When C14H9Cl3N2 [P-1] is calculated with r²SCAN+rVV10, the mean Bader charge (C) is 0.18 e, the mean Bader charge (H) is 0.08 e, the mean Bader charge (N) is -1.26 e and the mean Bader charge (Cl) is -0.24 e.
When the mercury bromide HgBr2 [P-3m1] is calculated with r²SCAN+rVV10, the electron mass within layers is 0.27 m_e, the electron density of states mass is 0.26 m_e, the effective density of conduction states at 300 K is 3.4e+18 per cm³, the distance to the next conduction band is 3.53 eV, the hole mass is 1.1 m_e and the hole density of states mass is 4.4 m_e.
We ran r2SCAN on CuGe2SiAs4 [Fmm2] and found that its permittivity at 633 nm (ε1) is 12 and its permittivity at 633 nm (ε2) is 9.8.
We ran r2SCAN on the hafnium copper silicide Hf2CuSi [P21/m] and found that its states at the Fermi level is 0.72 per eV per atom.
When the thallium cerium bismuth sulfide Tl3Ce2BiS6 [C2/m] is calculated with r²SCAN+rVV10, the mean electron effective mass is 0.34 electron masses.
When NiAs-type PtSn is calculated with r2SCAN, the interband ε2 (3 eV) is 9.2 and the interband ε2 (5 eV) is 9.1.
We ran r2SCAN on Sr2Pt4Ge3Si [P-4m2] and found that its resistivity times mean free path along worst axis is 53.1 ×10⁻¹⁶ Ω m².
We ran r²SCAN+U on Ba5Mn3O12F [P63/m] and found that its bulk over shear modulus is 2.45, its longitudinal sound speed is 4.60 km/s, its transverse sound speed is 2.37 km/s, its mean sound speed is 2.65 km/s, its Debye temperature is 304 K and its minimum lattice thermal conductivity is 0.77 W/(m K).
We ran HSE06 on Fe5Sn(PO4)6 [R3] and found that its calculated least direct gap is 1.28 eV and its calculated band gap with spin-orbit coupling is 1.23 eV.
We ran r²SCAN+U on brownmillerite-type Ca2MnGaO5 [Pnma] and found that its site moments (Mn) is 3.37 μB.
We ran r²SCAN+rVV10 on VC10N2H8F3 [I222] and found that its nearest neighbours (H–C) is 1.08 Å, its nearest neighbours (N–C) is 1.34 Å, its nearest neighbours (C–C) is 1.38 Å and its nearest neighbours (V–F) is 1.86 Å.
When As5Se8 [F-43m] is calculated with r²SCAN+rVV10, the bulk modulus is 38 GPa.
We ran r2SCAN on intermetallic Y2Mg3Ag9 [C222] and found that its volume is 19.5 Å³ per atom.
When C12H11HgI2N9O [P-1] is calculated with r²SCAN+rVV10, the volume is 12.4 Å³ per atom.
We ran r2SCAN on Ti3TaGa2C2 [P3m1] (remark: metallic, and in good metals electrons carry most of the heat) and found that its electronic thermal conductivity by Wiedemann Franz at 300 K is 24 W/(m K), its bulk over shear modulus is 1.36, its longitudinal sound speed is 6.67 km/s, its transverse sound speed is 4.07 km/s, its mean sound speed is 4.49 km/s, its Debye temperature is 559 K and its minimum lattice thermal conductivity is 1.4 W/(m K).
When GaHfSbO6 [P42nm] is calculated with r²SCAN shifted to the HSE06 gap, the refractive index at 589 nm (across c) is 1.96 and the refractive index at 589 nm (along c) is 2.06.
When KPdF4 [Cmcm] is calculated with r2SCAN, the energy above hull is 23 meV/atom, the cohesive energy is 3.49 eV/atom and the density is 3.84 g/cm³.
When Y4CS3 [Cmmm] is calculated with r2SCAN, the field gradient Vzz (C) is 0.13 ×10²¹ V/m² and the field gradient's asymmetry (C) is 0.48.
We ran r²SCAN+U on NaZnVF6 [P-31c] and found that its site moments (V) is 1.55 μB.
We ran r2SCAN on intermetallic Ag5Au12Al2 [Immm] and found that its formation energy is -0.14 eV per atom.
We ran r2SCAN on intermetallic TiNi12Al3 [P4/mmm] and found that its nearest neighbours (Ni–Al) is 2.48 Å, its nearest neighbours (Ni–Ni) is 2.49 Å and its nearest neighbours (Ti–Ni) is 2.51 Å.
We ran r2SCAN on UAu2 [P6/mmm] and found that its largest spin moment within a sphere is 2.39 μB. Experimentally, it has an ordered moment of 1 μB (for U, 2 K, magnetometry and neutron diffraction).
When the sodium copper titanium telluride NaCu3TiTe4 [P-43m] is calculated with r²SCAN+rVV10, the electron density of states mass is 3.9 m_e, the effective density of conduction states at 300 K is 2e+20 per cm³, the distance to the next conduction band is 0.14 eV, the hole mass is 0.66 m_e, the hole density of states mass is 1.6 m_e and the effective density of valence states at 300 K is 5e+19 per cm³.
We ran r2SCAN on K2TcO2F4 [C2/m] and found that its field gradient Vzz (K) is -0.52 ×10²¹ V/m², its field gradient's asymmetry (K) is 0.63, its quadrupole coupling size (K) is 0.762 MHz, its highest NQR line (K) is 0.405 MHz, its field gradient Vzz (Tc) is -36.6 ×10²¹ V/m² and its field gradient's asymmetry (Tc) is 0.04.
We ran r²SCAN+rVV10 on Rb2PuSe3 [C2/m] and found that its band centre from the valence band top (filled shells, Se 4p) is -1.36 eV.
When usovite-type Ba2CaCoV2F14 is calculated with r²SCAN+U, the bulk over shear modulus is 2.22, the longitudinal sound speed is 4.88 km/s, the transverse sound speed is 2.59 km/s, the mean sound speed is 2.90 km/s, the Debye temperature is 361 K and the minimum lattice thermal conductivity is 0.98 W/(m K).
When the zinc tungsten nitride Zn3WN4 [I-42m] is calculated with r²SCAN + SOC, the valence spin splitting is 49 meV, the conduction spin splitting is 12 meV and the conduction spin splitting coefficient α is 0.31 eV Å.
We ran HSE06 on CsK5O2I2 [Cmmm] and found that its calculated band gap is 2.05 eV.
When the strontium gold bismuth antimonide Sr4AuBi2Sb2 [C2/m] is calculated with r²SCAN+rVV10, the interband ε2 (3 eV) is 13 and the interband ε2 (5 eV) is 5.7.
We ran r2SCAN on intermetallic Ni2ZnIn [Fm-3m] and found that its shear modulus is 32.8 GPa, its Young's modulus is 91.7 GPa, its Poisson ratio is 0.40, its density is 9.24 g/cm³, its hydrostatic bulk modulus is 151 GPa and its universal anisotropy index is 11.
We ran r2SCAN on the tantalum antimonide TaSb2 [C2/m] and found that its states at the Fermi level per eV per atom of its element (Ta 5d) is 0.22, its states at the Fermi level per eV per atom of its element (Sb 5s) is 0.007 and its states at the Fermi level per eV per atom of its element (Sb 5p) is 0.050.
We ran r2SCAN on ZrPd2Au [I4/mmm] and found that its volume is 16.7 Å³ per atom.